With LDA, we obtain for TaMoSSe3 [P3m1] (+1% biaxial strain in the (0001) plane) an electronic density of states near the Fermi level (within about 0.2 eV) of 0.450 states/eV per atom. With mBJ, we obtain for Li2LaBiS4 [C2/m] (on the lattice of Li2YBiS4) a calculated minimum vertical band gap of 2.751 eV. With PET-OMat-S (machine-learned potential), we obtain for CrNbS4 [Cmmm] (-2.25% biaxial strain in the (001) plane) a mean atomic volume of 19 Å³ per atom. With WC, we obtain for Co1 La2 Mn1 Pb2 [#115] a Fermi-level density of states of 0.918 states/eV per atom, a spin polarization near the Fermi level of -9.36 % and a maximum spin magnetic moment on a single atom of 3.527 μ_B. With PBEsol, we obtain for MnNb2O6 [P42/mnm] (+1.6% uniaxial strain along [110], other dimensions held) a mean nearest-neighbour distance of 2.005 Å, a minimum first-shell distance around O of 1.986 Å and a longest center-to-vertex distance in the O coordination polyhedron of 2.156 Å. With MACE-MPA-0 (machine-learned potential), we obtain for Co3 Ta1 [#221] (in the TaRu3 lattice) an incompressibility of 66 GPa. As measured, Ge3N4 (Fd-3m) has a highest zone-centre phonon of 856 cm⁻¹ (powder, Raman spectroscopy). With PBEsol, we obtain for Ge3N4 (germanium(IV) nitride) [#220] (remark: without LO-TO splitting) an ω_max(Γ) of 823 cm^-1. With PBE, we obtain for Au3 Bi4 In1 [#164] (remark: doubtful: it includes the strain energy of another functional's geometry) a formation enthalpy of 0.0 eV/atom. With PET-OMat-S (machine-learned potential), we obtain for Mo1 N2 Ti1 [#156] an incompressibility of 305 GPa. Calculations on Co4 Hf1 Si4 Zr1 [#12] with PBE yield an electronic density of states near the Fermi level (within about 0.2 eV) of 0.514 states/eV per atom. With LDA, we obtain for Al2 As3 In2 Sb1 [#160] a mean atomic volume of 26 Å³ per atom. Calculations on Hf2TiVO8 [Cm] (-2% biaxial strain in the (100) plane) with r2SCAN yield a total magnetic moment per atom of 0.1 μ_B/atom.